{"formula": "GeSi3C3Sn", "sg": "R3m, rhombohedral", "case": "+0.5% uniaxial strain along [1-100]", "xc": "GGA-PBEsol", "lattice parameter along the a axis [Å]": 3.347, "unit-cell parameter c [Å]": 34.50, "density ρ [g/cm3]": 4.654, "average nearest-neighbor distance [Å]": 1.981, "minimum first-shell distance around Sn [Å]": 2.103, "distance from Sn to its farthest first-shell neighbor [Å]": 2.228}
{"formula": "GeSb2Se4", "case": "free-standing 2D crystal, -0.75% biaxial strain in its plane", "xc": "rev-vdW-DF2", "remark": "doubtful", "ionization potential [eV]": 5.0}
{"formula": "L10 NiFe", "sg": "P4/mmm", "case": "-1.5% biaxial strain in the (001) plane", "xc": "GGA-PBEsol", "lowest optical-branch frequency at the BZ center (negative for an imaginary mode) [cm⁻¹]": 211.0}
{"formula": "rutile germanium dioxide", "sg": "P4_2/mnm, tetragonal", "case": "at 16 GPa", "xc": "GW (G0W0@PBE)", "calculated band gap [eV]": 5.0, "lab value": "GeO2 (rutile, P42/mnm) at ambient pressure: band gap = 4.68 eV"}
{"formula": "θ-TaN", "sg": "P-6m2", "xc": "r²SCAN+rVV10", "mean atomic volume [A^3/atom]": 11, "lab value": "volume = 10.78 Å³/atom (diffraction)"}
{"formula": "Ni2Ga3", "sg": "P-3m1", "xc": "GGA-PBEsol", "density of states within about 0.2 eV of the Fermi energy [states/eV per atom]": 0.283}
{"formula": "Li5TaO5", "sg": "C2/m, monoclinic", "xc": "vdW-DF-cx", "calculated band gap [eV]": 3.7}
{"formula": "In2Te3 (indium(III) telluride)", "case": "free-standing 2D crystal, on the lattice of Sb2Te3", "xc": "GGA-PBE", "remark": "without LO-TO splitting", "maximum zone-center phonon frequency (no LO-TO splitting) [cm⁻¹]": 146}